DFT results

1. Be2PtS3 [P-4m2]: G₀W₀@r2SCAN computed excess of the least direct gap over the band gap by G0W0, before the exciton 0.31 eV
2. MnIr2Se4 [Fd-3m], temperature: 300: Boltzmann equation in the hybrid HSE06 (remark: without scattering by spins) mean lattice thermal conductivity at 300 K by the Boltzmann equation in HSE06 21.21 W/(m K), lattice thermal conductivity in its worst direction at 300 K by the Boltzmann equation in HSE06 21.21 W/(m K), ratio of the best direction's lattice thermal conductivity to the worst's at 300 K by the Boltzmann equation in HSE06 1.00
3. Be3AlTi4N7 [P3m1], (01-13) surface plane: r²SCAN surface energy 1.67 J/m²
4. Ge5S6 [F-43m]: TASK computed band gap 2.44 eV
5. MnCl2 (manganous chloride) [Fd-3m]: r2SCAN+U+rVV10 bulk modulus 25 GPa; vs experiment: MnCl2 (R-3m): bulk modulus 17.8 GPa
6. TiGe2O6 [P42/mnm], wavelength: 589: HSE06 with independent particles absorption coefficient at 589 nm on HSE06's bands 0 per μm, electronic permittivity by independent particles on HSE06's bands 4.26, Abbe number on HSE06's bands 29.7
7. MgCd2GeTe2Se2 [R3m]: a fit to the RPA's screening (on r2SCAN's bands) inverse range of the screening 1.13 Å⁻¹
8. InI3 [P-3]: r²SCAN magnetic moment 0.00 μB per atom
9. Tc3N [P-3m1]: r²SCAN shear modulus 162 GPa, Young's modulus 421 GPa
10. CaSO4 (anhydrous calcium sulfate) [Pmn21]: r2SCAN+rVV10 magnetic moment 0.00 μB per atom
11. Al2SeO6 [P-31m], temperature: 300: Boltzmann equation in r2SCAN mean lattice thermal conductivity in r2SCAN at 300 K 35.2 W/(m K), lattice thermal conductivity in its worst direction at 300 K by the Boltzmann equation in r2SCAN 31.25 W/(m K), ratio of the best direction's lattice thermal conductivity to the worst's at 300 K by the Boltzmann equation in r2SCAN 1.38, mean width of the phonons, as a share of their frequency, at 300 K by the Boltzmann equation in r2SCAN 0.62 %, share of the lattice thermal conductivity that is tunnelling between modes at 300 K by the Boltzmann equation in r2SCAN 1.36 %
12. LiNbO3-type nickel titanium trioxide: HSE06, on the structure from r2SCAN electronic permittivity 5.24
13. Tl3Sc3Te2Se4 [C2/m], temperature: 900, bands: hse06, carriers: electrons, doping: 19: r2SCAN's bands fitted to HSE06's (with spin-orbit coupling) band gap of the bands used, in HSE06 with spin-orbit coupling 0.85 eV
14. CrZrV2O6 [R3]: HSE06 computed least direct gap 1.39 eV
15. Mg2IrTcO6 [P1]: r²SCAN largest atomic moment 1.24 μB, magnetisation 0.22 T, lead of parallel spins over the best other order 2 meV per magnetic atom
16. YNi2Si2 [I4/mmm]: r²SCAN volume 14.8 Å³ per atom; vs experiment: volume 14.97 Å³/atom (diffraction)
17. Al2SnO5 [P2/m], temperature: 300, grain: 20: r²SCAN lattice thermal conductivity in its best direction at 300 K by the Boltzmann equation in r2SCAN 40.28 W/(m K), mean lattice thermal conductivity with one isotope of each element at 300 K by the Boltzmann equation in r2SCAN 25.82 W/(m K), share of the heat-carrying phonons' scattering that is by four-phonon collisions at 300 K by the Boltzmann equation in r2SCAN 14.8 %, free path beyond which half of the heat is carried at 300 K by the Boltzmann equation in r2SCAN 64.6 nm, lattice thermal conductivity along a at 300 K by the Boltzmann equation in r2SCAN 20.01 W/(m K), lattice thermal conductivity along b at 300 K by the Boltzmann equation in r2SCAN 40.28 W/(m K)
18. YCCl [C2/m]: r²SCAN contrast of the reflectance between polarisations at 555 nm 78 points
19. AcTa2O6 [P4/mmm]: optB88-vdW magnetic moment 0.00 μB per atom
20. Tl4In8SnSi2Te19 [C2]: r2SCAN+rVV10 bulk modulus 19 GPa
21. Sn3GeTe4 [R3m], temperature: 300: Boltzmann equation in r2SCAN mean lattice thermal conductivity at 300 K by the Boltzmann equation in r2SCAN 1.03 W/(m K), lattice thermal conductivity in its worst direction at 300 K by the Boltzmann equation in r2SCAN 0.77 W/(m K), ratio of the best direction's lattice thermal conductivity to the worst's at 300 K by the Boltzmann equation in r2SCAN 1.50, mean width of the phonons, as a share of their frequency, at 300 K by the Boltzmann equation in r2SCAN 4.72 %, share of the lattice thermal conductivity that is tunnelling between modes at 300 K by the Boltzmann equation in r2SCAN 24.04 %
22. Ni10Si3O16 [R-3m]: harmonic phonons (r2SCAN, with PBEsol+U's Born charges) lowest optical phonon at Γ (negative if imaginary) by r2SCAN 136 cm⁻¹, highest phonon at Γ without the LO shift by r2SCAN 869 cm⁻¹, lowest phonon among the waves that double the cell (negative if imaginary) by r2SCAN 72 cm⁻¹, most imaginary phonon (negative, or 0 if there is none) by r2SCAN 0 cm⁻¹, top of the phonon spectrum by r2SCAN 929 cm⁻¹, mean phonon frequency by r2SCAN 405 cm⁻¹
23. MgHBr [R-3m]: r2SCAN+rVV10 formation energy -0.91 eV per atom
24. cubic scandium sesquioxide, temperature: 900, bands: hse06, carriers: electrons, doping: 19: phonons at Γ and the response to a field (r2SCAN) static permittivity, as AMSET was given it 15.6, polar phonon's effective energy 86 meV